Calculated properties

## B4AlP3Sb2 (space group Imm2)
LDA results
density of states within about 0.2 eV of the Fermi level: 0.156 states/eV per atom

## Al₅Sb₃As₂ (space group C2)
LDA results
remark: doubtful
mean electron effective mass: 0.32 m_e

## Co3Pd (space group P-6m2)
EAM (force field) results
remark: without LO-TO splitting
highest zone-center phonon frequency: 301 cm-1

## rock-salt GaN (space group Fm-3m), +1.5% biaxial strain in the (110) plane
r²SCAN results
volume: 9.6 Å³/atom
observed: unstrained GaN (P63mc): volume = 11.52 Å³/atom (diffraction)

## Sc₂InSbO₆ (space group R3)
r²SCAN results
mean electron effective mass: 1.81 m_e

## titanium mercury sulfide TiHgS₂ (space group R-3m), keeping the ZrHgS₂ lattice
vdW-DF-cx results
calculated band gap: 0.00 eV

## Pb₂Zn₂SeTe₃ (space group P-4m2)
GGA-PBEsol results
lowest optical phonon at the zone centre (negative if imaginary): -26.48 cm⁻¹
reflectance at 589 nm: 41.13 %
refractive index at 589 nm: 3.943
extinction coefficient at 589 nm: 1.536
refractive index at 193 nm: 1.266
extinction coefficient at 193 nm: 1.994

## SrRuTeO₆ (space group P-31m)
MACE-MPA-0+D3(BJ) (machine-learned potential) results
transverse speed of sound in a polycrystal: 2.482 km/s
elastic Debye temperature: 336.0 K

## hafnium niobium antimonide Hf₂NbSb (space group P4/mmm)
PET-OMat-S (machine-learned potential) results
formation energy: -0.32 eV/atom

## Mg3Zn3S4Se2 (space group P3m1)
r²SCAN0 results
calculated band gap: 4.20 eV

## Ge₂N₂O (space group Imm2), (100) in-plane biaxial strain of +1%
HSE06@PBE results
calculated smallest direct gap: 4.347 eV

## Al₅P₂AsSb₂ (space group Cc)
HSE06 results
formation energy: -0.49 eV/atom

## W, under uniaxial strain of -2.25% in the [111] direction
GGA-PBEsol results
density of states within about 0.2 eV of the Fermi level: 0.457 states/eV per atom
mean Fermi velocity: 8.142 10⁵ m/s
uniaxial stress, positive in tension: -10.34 GPa

## iron thallium selenide Fe₂TlSe₃ (space group Cmcm), keeping the Fe₂TlS₃ lattice
HSE06 results
calculated band gap: 0.00 eV

## tantalum arsenide TaAs (space group I4₁md), under uniaxial strain of -1% in the [100] direction
HSE06 results
volume: 17.1 Å³/atom

## Au12In3Sn (space group P4/mmm)
GGA-PBEsol results
remark: without LO-TO splitting
highest zone-center phonon frequency: 138 cm-1

## In₄Ga₂Te₃Se₃ (space group P3m1)
LDA results
remark: doubtful: it includes the strain energy of another functional's geometry
formation energy: -0.36 eV/atom

## SrGe₂Te₃ (space group P-3m1)
HSE06 results
calculated band gap: 1.59 eV

## NiTe₂O₆F₂ (space group P-3)
r²SCAN+rVV10 results
volume: 12.7 Å³/atom

## intermetallic MoCo₅Pt₆ (space group Immm), at 6 gigapascals
r²SCAN results
remark: doubtful
density of states within about 0.4 eV of the Fermi level: 0.731 states/eV per atom
spin polarisation near the Fermi level: -43.41 %
largest spin moment on one atom: 2.081 μB

## intermetallic V₂Cr₃Ru (space group R-3m), keeping the Ta₂Cr₃Ru lattice
GGA-PBEsol results
density of states within about 0.2 eV of the Fermi level: 1.623 states/eV per atom
spin polarisation near the Fermi level: 14.01 %
largest spin moment on one atom: 0.451 μB

## yttrium scandium gold germanide YScAu₂Ge₂ (space group P3m1)
r²SCAN results
volume: 19.8 Å³/atom

## Zr₂NbSe₂Te₄ (space group P3m1)
LDA results
remark: doubtful: it includes the strain energy of another functional's geometry
formation energy: -0.87 eV/atom

## RhCo4Ga5 (space group P4/mmm), -1% uniaxial strain along [001]
SevenNet-l3i5 (machine-learned potential) results
energy relative to the unstrained cell: 0.331 meV/atom
uniaxial stress, positive in tension: -0.865 GPa

## RhSn2 (space group Cmce), -1% uniaxial strain along [100]
HSE12 results
remark: doubtful: the average over energy may be far from the value at the Fermi level itself, and can even change the other way
density of states within about 0.4 eV of the Fermi level: 0.268 states/eV per atom

## intermetallic SrCaSn₄ (space group P2/m)
MACE-MPA-0 (machine-learned potential) results
volume: 31.2 Å³/atom

## GeSe₃ (space group P2₁/m)
rev-vdW-DF2 results
volume: 24.8 Å³/atom

## nickel cobalt germanide NiCo₅Ge₃ (space group P6₃/mcm), at 2 gigapascals
MS-B86bl results
remark: doubtful: the run may have ended in a false, metastable or unconverged electronic or spin state
net magnetic moment: 0.27 μB/atom

## indium gallium phosphide In₂Ga₃P₅ (space group Cm)
PBEsol+D3 results
remark: doubtful: it includes the strain energy of another functional's geometry
formation energy: -0.30 eV/atom

## Zr2Ti4GeAs2 (space group Amm2), +3% biaxial strain in the (001) plane
r²SCAN results
remark: doubtful: the average over energy may be far from the value at the Fermi level itself, and can even change the other way
density of states within about 0.2 eV of the Fermi level: 0.402 states/eV per atom

## silver copper manganese selenide AgCu₂MnSe₄ (space group P1)
GGA-PBEsol results
density of states within about 0.4 eV of the Fermi level: 0.535 states/eV per atom
spin polarisation near the Fermi level: 44.86 %
largest spin moment on one atom: 2.681 μB
energy relative to the I-42m order: 5.727 meV/atom

## SnTeS4 (space group P-1)
r²SCAN+D3(BJ) results
mean electron effective mass: 0.64 m_e